First-principles data

Fe2VO5 (C2/c), transition: Néel by HSE06 fit to orders, Monte Carlo => T_N from exchange constants fitted to HSE06 energies of spin configurations 280 K
CoO (P42/mmc), transition: Néel by HSE06 fit to orders, Monte Carlo => T_N from exchange constants fitted to HSE06 energies of spin configurations 172 K [measured: CoO (cubic, Fm-3m): Néel temperature = 291 K]
Fe2O(PO4) (C2/c), transition: Néel by HSE06 fit to orders, Monte Carlo => T_N from exchange constants fitted to HSE06 energies of spin configurations 353 K [measured: Fe2O(PO4) (Pnma): Néel temperature = 250 K]
Rb2PdCr2Te4 (Fmmm), transition: Néel by HSE06 fit to orders, Monte Carlo => T_N from exchange constants fitted to HSE06 energies of spin configurations 74 K
MnO (R-3m), transition: Néel by HSE06 fit to orders, Monte Carlo (remark: from a model that lacks a coupling along its rows) => T_N from exchange constants fitted to HSE06 energies of spin configurations 143 K [measured: MnO (rock-salt, Fm-3m): Néel temperature = 116 K (neutron diffraction)]
LiMnO2 (I41/a), transition: Néel by HSE06 fit to orders, Monte Carlo => T_N from exchange constants fitted to HSE06 energies of spin configurations 84 K [measured: LiMnO2 (Pmmn): Néel temperature = 261.5 K (by neutron diffraction, on a powder)]
FeVO4 (Cc), transition: Néel by HSE06 fit to orders, Monte Carlo => T_N from exchange constants fitted to HSE06 energies of spin configurations 196 K [measured: FeVO4 (P-1): Néel temperature = 22 K (Mössbauer)]
SrLaFeMoO6 (P21/m), couplings: orders-hse06, transition: Néel, kelvin: 300 by HSE06 fit to orders, Monte Carlo (remark: classical, and 637 K with the quantum factor) => T_N from exchange constants fitted to HSE06 energies of spin configurations 370 K
NiCr3O6 (R3), transition: Néel by HSE06 fit to orders, Monte Carlo => T_N from exchange constants fitted to HSE06 energies of spin configurations 130 K
RbAgFeF6 (Pnma), couplings: orders-hse06, transition: Néel, kelvin: 300 by HSE06 fit to orders, Monte Carlo (remark: classical, and 684 K with the quantum factor) => T_N from exchange constants fitted to HSE06 energies of spin configurations 295 K
CsMnAs (P4/nmm) by HSE06 fit to orders, Monte Carlo (remark: classical, and 408 K with the quantum factor) => T_N from exchange constants fitted to HSE06 energies of spin configurations 291 K
BaSr2Tc3O9 (I4/mmm), transition: Néel by HSE06 fit to orders, Monte Carlo => T_N from exchange constants fitted to HSE06 energies of spin configurations 830 K
Cu4Fe2O5 (C2), transition: Néel by HSE06 fit to orders, Monte Carlo => T_N from exchange constants fitted to HSE06 energies of spin configurations 326 K
SrTmCuFeO5 (P4mm), couplings: orders-hse06, transition: Néel, kelvin: 300 by HSE06 fit to orders, Monte Carlo (remark: classical, and 765 K with the quantum factor) => T_N from exchange constants fitted to HSE06 energies of spin configurations 344 K
AlMo2(BO3)3 (P-3c1), transition: Néel by HSE06 fit to orders, Monte Carlo => T_N from exchange constants fitted to HSE06 energies of spin configurations 10 K
CuNiO2 (C2/m) by HSE06 fit to orders, Monte Carlo (remark: classical, and 511 K with the quantum factor) => T_N from exchange constants fitted to HSE06 energies of spin configurations 206 K
CoF3 (I4/mcm), couplings: orders-hse06, transition: Néel, kelvin: 300 by HSE06 fit to orders, Monte Carlo (remark: classical, and 724 K with the quantum factor) => T_N from exchange constants fitted to HSE06 energies of spin configurations 483 K [measured: CoF3 (R-3c): Néel temperature = 460 K (Mössbauer spectroscopy)]
SrFe2O4 (P21), couplings: orders-hse06, transition: Néel, kelvin: 300 by HSE06 fit to orders, Monte Carlo (remark: classical, and 971 K with the quantum factor) => T_N from exchange constants fitted to HSE06 energies of spin configurations 693 K
CsFeO2 (P212121), transition: Néel by HSE06 fit to orders, Monte Carlo => T_N from exchange constants fitted to HSE06 energies of spin configurations 840 K
Sr2Fe2O5 (Ima2) by HSE06 fit to orders, Monte Carlo (remark: classical, and 766 K with the quantum factor) => T_N from exchange constants fitted to HSE06 energies of spin configurations 547 K [measured: Néel temperature = 700 K (brownmillerite, approximate)]
Cd3IrO6 (Ia-3), transition: Néel by HSE06 fit to orders, Monte Carlo => T_N from exchange constants fitted to HSE06 energies of spin configurations 156 K
Ni2PtO4 (Cmmm), transition: Néel by HSE06 fit to orders, Monte Carlo => T_N from exchange constants fitted to HSE06 energies of spin configurations 224 K
α-MnTe, transition: Néel by HSE06 fit to orders, Monte Carlo => T_N from exchange constants fitted to HSE06 energies of spin configurations 392 K [measured: Néel temperature = 307 K (NiAs (B8_1) type, from susceptibility maximum, resistivity and specific heat anomalies)]
La2CuO4 (Cmce), transition: Néel by HSE06 fit to orders, Monte Carlo => T_N from exchange constants fitted to HSE06 energies of spin configurations 210 K [measured: Néel temperature = 300 K (approximate)]